Calculated properties

Calculations on LaIrSi (P213) with DFT (r2SCAN) yield an average volume per atom of 22 Å3/atom. Measurements on it find a volume of 21.47 Å³/atom (diffraction).
With r²SCAN+U, we obtain for La2InGaO6 (P2_1/c) (spin-paired calculation) an average volume per atom of 13 Å3/atom.